Formula; Symmetry; Case; Method; Remark; Highest-frequency Γ mode without LO–TO splitting [1/cm]; experiment
SrMoS4; I41/a; -; GGA-PBEsol; without LO-TO splitting; 489; -
antifluorite Na2Se; -; -; GGA-PBEsol; without LO-TO splitting; 181; -
Sb2AlNAs2; I-4m2; -; GGA-PBEsol; without LO-TO splitting; 326; -
half-Heusler TiPtGe; -; -; PET-OMAD-S (machine-learned potential); without LO-TO splitting; 245; -
CaNi2Si2; I4/mmm; -; GGA-PBEsol; without LO-TO splitting; 361; -
NaN3; R-3m; at 9 GPa; PET-OMat-S (machine-learned potential); without LO-TO splitting; 2358; -
sinoite (Si2N2O); -; at 6 GPa; GGA-PBEsol; without LO-TO splitting; 1069; -
MoCu; P4/mmm; -; MACE-MPA-0 (machine-learned potential); without LO-TO splitting; 225; -
PbPtSeTe; R3m; -; LDA; without LO-TO splitting; 182; -
3R-LaCuO2; -; -; GGA-PBEsol; without LO-TO splitting; 648; highest zone-centre phonon = 652 cm⁻¹ (3-layer polytype, powder, Raman)
perovskite KMgF3; Pm-3m; +2.4% biaxial strain in the (001) plane; GGA-PBEsol; without LO-TO splitting; 510; KMgF3 (Pm-3m): highest zone-centre phonon = 457 cm⁻¹ (at room temperature, by far-infrared reflectivity, on a single crystal)
Cs2GeF6; Fm-3m; -; GGA-PBEsol; without LO-TO splitting; 571; highest zone-centre phonon = 614 cm⁻¹ (powder, Raman)